First-principles data

| compound | space group | case | functional | remark | result | lab value |
|---|---|---|---|---|---|---|
| rutile TiO2 | P42/mnm | - | DFT (PBE) | - | volume 10.7 Å³ per atom | volume 10.41 Å³/atom (diffraction) |
| NbCrCN | P3m1, no. 156 | - | DFT (PBE) | - | lowest q = 0 optical phonon frequency ν_opt (minus sign if imaginary) 239.6 1/cm | - |
| zinc phosphide | P-3m1, no. 164 | - | PBEsol+D3(BJ) | doubtful: it includes the strain energy of another functional's geometry | ΔE_f -0.04 eV per atom | Zn3P2 (P42/nmc): formation enthalpy -160 kJ/mol (298 K, thermochemical tables) |
| Ge4SSe2Te | Pm, no. 6 | -1% isotropic strain within the (001) plane | DFT (LDA) | - | hole effective mass (harmonic mean over directions) 0.458 m0 | - |
| MgCd3Zn2O6 | P3m1, no. 156 | +1.12% [11-20]/[1-100] shear strain | MACE-MPA-0+D3(BJ) (machine-learned potential) | - | strain energy 0.148 meV/atom; shearing stress (τ) 0.298 GPa | - |
| ZrSe2 | - | sheet, +1.2% uniaxial strain along a shortest lattice vector | GFN1-xTB (tight binding) | - | lowest q = 0 optical phonon frequency ν_opt (minus sign if imaginary) 108.3 1/cm | - |
| ordered W0.25Mo0.75Te2 | Pmm2, no. 25 | - | DFT (PBE) | doubtful: it includes the strain energy of another functional's geometry | ΔE_f -0.23 eV per atom | - |
| niobium dioxide | Pbca, no. 61 | +1% isotropic strain within the (001) plane | DFT (PBE) | - | volume 11.1 Å³ per atom | unstrained NbO2 (I41/a): volume 11.72 Å³/atom (diffraction) |
| NiAs-type molybdenum mononitride | P63/mmc, no. 194 | - | DFT (PBE) | - | volume 10.2 Å³ per atom | MoN (P63mc): volume 10.01 Å³/atom (diffraction) |
| D03 Fe3Ga | - | NSP calculation | DFT (PBEsol) | - | lattice parameter a 5.563 angstrom; mass density 9.154 g/cm3; average distance from each atom to its closest neighbor 2.409 angstrom | Fe3Ga (Fm-3m): a = 5.812 Å |
| Al2Sc4InGaN8 | Cmmm, no. 65 | - | DFT (PBEsol) | - | calculated minimum direct energy gap 0.777 eV | - |
| Fe2O3 | R-3c | +1.5% biaxial strain in the (10-10) plane | DFT (PBE) | - | net spin moment 0.40 Bohr magnetons per atom | unstrained Fe2O3 (γ): saturation moment per atom 0.48 μB (0 K) |
| HfSi2GeO8 | Pm, no. 6 | - | SevenNet-l3i5 (machine-learned potential) | - | lowest q = 0 optical phonon frequency ν_opt (minus sign if imaginary) -119.2 1/cm | - |
| MnFe2Pt | P3m1, no. 156 | at the lattice parameters of MnFe2Co | DFT (PBE) | doubtful | average distance from each atom to its closest neighbor 2.346 angstrom; mean distance d_avg of the 12 nearest atoms from the Pt site 2.522 angstrom | - |
| TiMoS2Te2 | P-6m2, no. 187 | -0.75% isotropic strain within the (0001) plane | DFT (LDA) | - | calculated E_g 0.00 eV | - |
| Ni6SbTe2 | I4mm | - | DFT (LDA) | doubtful | ΔE_f -0.15 eV per atom | - |